In4SSeTe2 (#156) by PBE+D3(BJ) (remark: without LO-TO splitting) -> top zone-centre optical mode 227 cm^-1
MoS2, sheet, biaxial in-plane strain ε = +3% by REBO (force field) (remark: without LO-TO splitting) -> top zone-centre optical mode 493 cm^-1
rock-salt VC (Fm-3m) by GGA-PBEsol (remark: without LO-TO splitting) -> top zone-centre optical mode 573 cm^-1
Mg3S5TeZn3 (#156) by PET-OMAD-S (machine-learned potential) (remark: without LO-TO splitting) -> top zone-centre optical mode 386 cm^-1
Ba2ClP (#166), (10-10) plane strained biaxially by +3%, remaining dimensions unchanged by GGA-PBEsol (remark: without LO-TO splitting) -> top zone-centre optical mode 215 cm^-1
Eu6InZn (#187) by PET-OMat-S (machine-learned potential) (remark: without LO-TO splitting) -> top zone-centre optical mode 97 cm^-1
INa (#225) by GGA-PBE (remark: without LO-TO splitting) -> top zone-centre optical mode 101 cm^-1 [measured: INa (Fm-3m): highest zone-centre phonon 115 cm⁻¹ (film, far-infrared transmission)]
InLiO (P4/mmm), -1.5% biaxial strain in the (001) plane by GGA-PBEsol (remark: without LO-TO splitting) -> top zone-centre optical mode 373 cm^-1